- SnAu$_{2}$Sb$_{2}$ (space group R$\bar{3}$m, No. 166): PBEsol mean atomic volume 23.5 Å³/atom
- tetragonal Cs2ZnF4 (space group I4/mmm, No. 139): PBEsol mean atomic volume 18.6 Å³/atom
- Ga4PAs3 (space group Amm2): PBEsol mean atomic volume 22.0 Å³/atom
- Au4SbPBi2 (space group I-4): MACE-MPA-0 (machine-learned potential) mean atomic volume 25.8 Å³/atom
- NiCa$_{2}$ (space group I4/mcm, No. 140): r2SCAN mean atomic volume 25.9 Å³/atom
- CdBaO$_{2}$ (space group R$\bar{3}$m, No. 166): PBEsol mean atomic volume 16.2 Å³/atom; vs expt.: CdBaO2 (Pnma): volume = 16.86 Å³/atom (diffraction)
- Pb$_{2}$TiO$_{6}$ (space group P$\bar{3}$1m, No. 162): WC mean atomic volume 12.6 Å³/atom
- cobalt digermanide (CoGe$_{2}$) (space group Pnnm, No. 58): r2SCAN+rVV10 mean atomic volume 14.8 Å³/atom
- Zn$_{3}$Hg$_{2}$Pb$_{2}$Te$_{7}$ (space group R3m, No. 160): PBEsol0+SOC mean atomic volume 34.0 Å³/atom
- Sn5Se7 (space group C2/m): HSE06 mean atomic volume 27.7 Å³/atom
- Ru$_{3}$As$_{10}$P$_{2}$ (space group P$\bar{1}$, No. 2): r2SCAN+D3(BJ)-ATM mean atomic volume 18.3 Å³/atom
- VPd7 (space group I4/mmm), -1% uniaxial strain along [110]: PET-OMAD-S (machine-learned potential) mean atomic volume 14.2 Å³/atom
- H-phase AlTi$_{2}$N: HSE06 mean atomic volume 12.9 Å³/atom
- Ag$_{2}$BaSi$_{2}$ (space group I4/mmm, No. 139), -1% biaxial strain in the (110) plane: r2SCAN+SOC mean atomic volume 21.5 Å³/atom
- AgNa$_{2}$Cl$_{3}$ (space group Immm, No. 71): r2SCAN mean atomic volume 21.8 Å³/atom
- InCdPSe (space group R3m, No. 160): HISS mean atomic volume 26.7 Å³/atom
- Pb$_{4}$CGe$_{3}$ (space group P$\bar{4}$m2, No. 115), +1.5% biaxial strain in the (001) plane: vdW-DF3-opt2 mean atomic volume 28.8 Å³/atom
- L12 FePt3 (space group Pm-3m): r2SCAN (remark: not the ground state) mean atomic volume 14.7 Å³/atom; vs expt.: volume = 14.42 Å³/atom (diffraction)
- ordered Ba$_{0.75}$Ca$_{0.25}$O (space group Cmmm, No. 65): PBEsol+D3 mean atomic volume 18.8 Å³/atom
- Sc$_{3}$YS$_{6}$ (space group Cm, No. 8): PET-OMAD-S+D3(BJ) (machine-learned potential) mean atomic volume 20.5 Å³/atom
- A15 tungsten: r2SCAN+SOC mean atomic volume 16.2 Å³/atom; vs expt.: volume = 16.42 Å³/atom (diffraction)
- Pb$_{2}$BeMgAs$_{4}$ (space group I$\bar{4}$, No. 82): HISS mean atomic volume 25.6 Å³/atom
- Ga$_{3}$Zn$_{2}$La (space group P6/mmm, No. 191): BLYP mean atomic volume 21.1 Å³/atom
- zinc metavanadate (ZnV$_{2}$O$_{6}$) (space group Amm2, No. 38), at 8 GPa: OFR2 mean atomic volume 13.3 Å³/atom; vs expt.: ZnV2O6 (C2) at ambient pressure: volume = 11.07 Å³/atom (diffraction)